First-principles data

At the DFT (PBE) level, AuGa3 [Pm-3n] shows a calculated band gap of 0.00 eV.
At the DFT (LDA) level, HfAlB4 [Pmmm] shows a calculated band gap of 0.00 eV.
According to DFT (LDA), Cs2ZnSeSO6 [R-3m, rhombohedral] has a calculated band gap of 3.73 eV.
According to DFT (PBE), tetragonal BaTiO3 has a calculated band gap of 1.91 eV. Experiment gives it a band gap of 3.2 eV.
At the DFT (PBE) level, Cs2Au2Br3Cl3 [Fmm2, orthorhombic] (-3.6% equibiaxial strain in (100), other strain components zero) (remark: doubtful) shows a calculated band gap of 0.20 eV.
According to GFN1-xTB (tight binding), a two-dimensional crystal of PtSSe (+1.5% equibiaxial in-plane strain) has a calculated band gap of 1.18 eV.
At the DFT (r2SCAN) level, C15 TaV2 (+2% uniaxial strain parallel to [001]) shows a calculated band gap of 0.00 eV. In experiments on unstrained TaV2 (C-15, Fd-3m), the band gap is 0 eV (a metal, no gap).
According to WC, In3GaP3Sb [Pmm2, orthorhombic] (+2.25% shear deformation between [001] and [100]) has a calculated band gap of 0.00 eV.
At the HSEsol level, Ga2Al2As3Bi [Pm, monoclinic] ([100] axis strained by +1%, remaining dimensions unchanged) (remark: doubtful: the step to a band edge, which was taken from another method's bands, may not hold here) shows a calculated band gap of 0.00 eV.
According to GFN1-xTB (tight binding), GeSi3 [P3m1] (-1.5% biaxial strain in the (0001) plane) has a calculated band gap of 0.38 eV.
At the DFT (LDA) level, zinc blende CdTe [F-43m, cubic] (+2.4% uniaxial strain parallel to [111]) shows a calculated band gap of 0.32 eV. Measurements on unstrained CdTe (F-43m) find a band gap of 1.44 eV (298 K).
At the GW (G₀W₀@PBE) level, cubic LiI shows a calculated band gap of 5.95 eV. In the lab, it shows a band gap of 5.9 eV.